Computed values

PET-OMat-S (machine-learned potential) run on Pb3SnSe4 [P4/mmm], +2.4% uniaxial strain along [110], other dimensions held finished: strain-induced change in total energy = 5.083 meV/atom, uniaxial stress (+ tensile, − compressive) = 2.198 GPa
PBE0@PBE run on HfZrS4 [No. 164], 1 GPa finished: theoretical smallest valence-to-conduction band gap at the same k-point = 3.141 eV
SCAN run on ScGaB2N4 [No. 111], +0.8% [110] uniaxial strain finished: hole effective mass mh* harmonically averaged over directions = 1.241 m_e, strain-induced change in total energy = 0.495 meV/atom, uniaxial stress (+ tensile, − compressive) = 2.301 GPa
r2SCAN run on Ta2Mo2CN3 [No. 123], 8 GPa (remark: doubtful) finished: DOS near EF (about ±0.2 eV) = 0.566 states/eV per atom
PBE run on PrRu3C2 [No. 191] (remark: doubtful) finished: DOS near EF (about ±0.2 eV) = 1.060 states/eV per atom
PBEsol run on half-Heusler TiRuSb finished: mean atomic volume = 19 Å³ per atom
PBEsol run on SnGe [No. 156], -1.2% [0001] uniaxial strain finished: average strain perpendicular to the loading direction = 0.291 %
PET-OMAD-S+D3(BJ) (machine-learned potential) run on Ga2B3P5 [No. 44] finished: mean atomic volume = 14 Å³ per atom
PBEsol run on HfSi5N8 [No. 82] finished: mean atomic volume = 10 Å³ per atom
PBEsol run on Ga2PAs [No. 160] finished: formation energy per atom = -0.4 eV per atom
r2SCAN run on anti-CdCl2-type Cs2O, 1.5 GPa finished: mean atomic volume = 31 Å³ per atom [experiment: Cs2O (R-3m) at ambient pressure: volume 33.10 Å³/atom (diffraction)]
LDA run on CsTlCl3 [No. 225], -1% [110] uniaxial strain (remark: doubtful) finished: hole effective mass mh* harmonically averaged over directions = 0.579 m_e
PBE run on HfZrSi2O8 [No. 119] finished: density = 5.644 g/cc, average nearest-neighbor distance = 1.723 Å, a = 6.661 Å, c lattice constant = 6.019 Å, average Zr-site bond length (8 nearest neighbors) = 2.216 Å
MACE-MPA-0 (machine-learned potential) run on YSc2N3 [No. 63] finished: G_VRH = 143.5 GPa, Young's modulus E in the Hill approximation = 342.7 GPa, polycrystalline Poisson's ratio ν (Hill average) = 0.194, longitudinal sound speed in the polycrystalline material = 8.871 km/s, shear sound speed (polycrystalline) = 5.464 km/s, elastic Debye temperature θD = 769.0 K
WC run on rock-salt BP finished: mean atomic volume = 10 Å³ per atom [experiment: BP (F-43m): volume 11.68 Å³/atom (diffraction)]
GFN1-xTB (tight binding) run on B3P2As [No. 119], -1% [100] uniaxial strain (remark: without LO-TO splitting) finished: ω_max(Γ) = 771 cm⁻¹
rSCAN run on Sc2AlN3 [No. 164], +2% [1-100] uniaxial strain finished: mean atomic volume = 10 Å³ per atom
RPBE run on rock-salt BaSe [Fm-3m], +2.4% uniaxial strain along [111] finished: electron effective mass m* = 0.42 m_e
PBEsol run on Ti3Nb2CN4 [R3m], -1% uniaxial strain along [0001] finished: mean atomic volume = 10 Å³ per atom
LDA run on WMoSe4 [No. 59], -4.5% [001] uniaxial strain finished: theoretical VBM–CBM gap = 0.8 eV [experiment: Mo0.5W0.5Se2 (monolayer, P63/mmc): optical gap 1.63 eV (monolayer, 12 K, photoluminescence)]
PBE run on CdSnO3 [Pnma] (remark: doubtful: it includes the strain energy of another functional's geometry) finished: formation energy per atom = -1.4 eV per atom
rigid-ion Morse (force field) run on BaSrO2 [No. 166] finished: mean atomic volume = 19 Å³ per atom
MACE-MPA-0 (machine-learned potential) run on Pb2BiNbO6 [No. 123] (remark: without LO-TO splitting) finished: ω_max(Γ) = 690 cm⁻¹
TPSS run on Mo3Sb7 [No. 229], +1.5% [111] uniaxial strain finished: DOS near EF (about ±0.4 eV) = 0.834 states/eV per atom